First-principles data

Calculations on Hf<sub>3</sub>Ti<sub>2</sub>N<sub>5</sub> (I4/mmm) with DFT-PBEsol yield a formation enthalpy of -1.93 eV per atom.
With DFT-PBEsol, we obtain for Fe<sub>3</sub>Co<sub>2</sub>Ni (P-3m1) a total magnetic moment per atom of 2.06 μB/atom.
With DFT-PBEsol, we obtain for ScAlN<sub>2</sub> (C2) (remark: doubtful: it includes the strain energy of another functional's geometry) a formation enthalpy of -1.60 eV per atom.
With DFT-PBE, we obtain for Mg<sub>3</sub>Cu<sub>3</sub>Sb<sub>4</sub> (P-43m) a mass per unit volume of 4.992 g/cm³, an average distance from each atom to its closest neighbor of 2.700 Å, a length of lattice vector a of 6.297 Å and an average of the 6 shortest interatomic distances from the Sb site of 2.754 Å.
Calculations on hexagonal lanthana (+1% uniaxial strain parallel to [0001]) with PBE+D3(BJ) (remark: doubtful) yield a hole effective mass (harmonic mean over directions) of 1.886 m0.
With HSE06@PBE, we obtain for SnSiO<sub>4</sub> (Cmmm) (+1.6% (100) biaxial strain, out-of-plane dimension fixed) a calculated E<sub>g</sub>^dir of 3.268 eV.
With PET-MAD-S 1.6 (machine-learned potential), we obtain for SrAgSeH (P4/nmm) (remark: without LO-TO splitting) a highest Γ-point phonon frequency of 894 cm⁻¹.
With DFT-PBE, we obtain for ZrTi<sub>3</sub>Si<sub>4</sub> (P2<sub>1</sub>/m) (remark: doubtful: the average over energy may be far from the value at the Fermi level itself, and can even change the other way) an average DOS within approximately ±0.4 eV of the Fermi level of 0.403 states/eV per atom.
With MACE-MPA-0+D3(BJ) (machine-learned potential), we obtain for CuTaO3 (R-3c) a formation enthalpy of -2.15 eV per atom.
Calculations on Sc<sub>2</sub>O<sub>3</sub> (scandia) (R-3c) with DFT-PBE (remark: doubtful) yield a hole effective mass (harmonic mean over directions) of 1.535 m0.
Calculations on 3C-gallium phosphide with revPBE yield an average volume per atom of 21.3 Å3/atom. Experimentally, it has a volume of 20.24 Å³/atom (diffraction).
Calculations on CrCuO<sub>2</sub> (R-3m) (at p = 10 GPa) with vdW-DF-cx yield a largest local magnetic moment (spin contribution) of 2.821 Bohr magnetons. In the lab, CrCuO2 (R-3m) shows an ordered moment of 2.8 μB (for Cr, give or take 0.2, the largest moment of an elliptical helix, at 5 K, by neutron diffraction, on a single crystal).
Calculations on SiSn (Pm-3m) with DFT (r2SCAN) yield a ⟨v<sub>F</sub>⟩ of 14.08 10⁵ m/s and an energy per atom referenced to the P3m1 structure of 510.9 meV per atom.
With DFT-PBE, we obtain for BaAg2SnTe4 (Cmm2) (at 4 GPa) (remark: doubtful: the gap is so narrow that the bands may be crossed or inverted) a calculated E<sub>g</sub>^dir of 0.168 eV.
Calculations on GaAlNBi (Pmm2) with DFT-PBE yield a formation enthalpy of -0.07 eV per atom.
Calculations on wurtzite InAs (P63mc) with B3PW91 yield a calculated E<sub>g</sub>^dir of 0.531 eV. As measured, InAs (wurtzite, P63mc) has a band gap of 0.44 eV (nanostructure, 300 K, polarized photocurrent spectroscopy).